Simulation summary

- Mg2PtZn intermetallic (P4/mmm): hybrid DFT (HSE06) (remark: without LO-TO splitting) top zone-centre optical mode 320 cm⁻¹
- A15-type V3Ge, uniaxial [001] strain of -1.5%, laterally clamped: DFT (r2SCAN) (remark: without LO-TO splitting) top zone-centre optical mode 297 cm⁻¹
- Zn3BeSeTe3 (R3m): DFT (r2SCAN) computed direct band gap 1.667 eV
- K2CdGeCl6 (R3): hybrid DFT (HSE06) ΔH_f -1.45 eV/atom
- cesium sodium scandium hydride (Cs2NaScH6) (Fm-3m): DFT (LDA) elastic tensor component C44 21.45 GPa, ν_VRH 0.214, polycrystalline longitudinal sound velocity 3.690 km s⁻¹, transverse elastic wave velocity in the polycrystal 2.225 km s⁻¹, Θ_D (elastic) 287.8 K
- lead tin telluride (PbSnTe2) (R3m), -2.4% [1-100] uniaxial strain: DFT (r2SCAN) computed direct band gap 1.196 eV
- strontium yttrium zinc silicide (SrYZn2Si2) (P-3m1): DFT-PBEsol bulk resistivity × MFP, basal plane 16.98 10⁻¹⁶ Ω m², out-of-plane (c-axis) ρλ product 73.61 10⁻¹⁶ Ω m², ν_VRH 0.214, polycrystalline longitudinal sound velocity 5.368 km s⁻¹, transverse elastic wave velocity in the polycrystal 3.237 km s⁻¹, Θ_D (elastic) 386.3 K
- RuK2O2Cl4 (I4/mmm): evGW@r2SCAN computed direct band gap 5.090 eV
- ferroelectric orthorhombic HfO2, under biaxial strain of +1% in the (100) plane: hybrid DFT (HSE06) computed electronic band gap 6.01 eV; vs experiment: unstrained HfO2 (phase not stated): band gap = 5.68 eV (approximate value)
- Sn5STe4 (C2/m): SevenNet-l3i5 (machine-learned potential) softest optical mode frequency at q = 0 (negative if unstable) -53.59 cm⁻¹
- tungsten bismuth oxide (WBiO4) (Pnc2): hybrid DFT (HSE06) cell volume per atom 14.8 Å^3/atom
- PbB2ZrS6 (R-3): TASK computed electronic band gap 1.91 eV
- zinc selenide (ZnSe), sheared by +1.12% between the [110] and [001] axes: DFT-PBEsol (remark: without LO-TO splitting) top zone-centre optical mode 211 cm⁻¹; vs experiment: unstrained ZnSe (zinc blende, F-43m): highest zone-centre phonon = 205 cm⁻¹ (powder, 300 K, Raman scattering)
- VTa4C2N3 (P3m1): DFT-PBEsol ΔH_f -0.90 eV/atom
- Zn3HgSe2Te2 (P3m1): SevenNet-0+D3(BJ) (machine-learned potential) softest optical mode frequency at q = 0 (negative if unstable) 22.19 cm⁻¹
- LiCa2Mg3Au6 (Cmmm): DFT (r2SCAN) ΔH_f -0.65 eV/atom
- tantalum niobium nitride (Ta5NbN6) (P-62m): PET-OMat-S (machine-learned potential) ΔH_f -1.10 eV/atom
- lead oxide (PbO2) (Pnnm), at p = 1.5 GPa: DFT-PBEsol c 3.408 Å, ρ_calc 9.440 g/cc, maximum first-shell bond length around lead 2.176 Å, volumetric change -1.120 %; vs experiment: PbO2 (P42/mnm) at ambient pressure: density = 9.37 g/cm³ (298 K)
- LaY4Au (P4/mmm): DFT-PBEsol room-temperature resistivity 74.8 μΩ-cm
- MgV4C2Sb (P-6m2): hybrid DFT (HSE06) computed electronic band gap 0.00 eV
- hafnium zirconium oxide (Hf5ZrO6) (P-6): hybrid DFT (HSE06) cell volume per atom 12.5 Å^3/atom
- hcp Al (P63/mmc): hybrid DFT (HSE06) (remark: without LO-TO splitting) top zone-centre optical mode 308 cm⁻¹
- ZrSi2O6 (C2/m): DFT (r2SCAN) (remark: doubtful) hole effective mass (harmonic mean over directions) 1.441 m₀
- Rb2CdF2Cl2 (I4/mmm), at 6 GPa: AM05 computed direct band gap 4.263 eV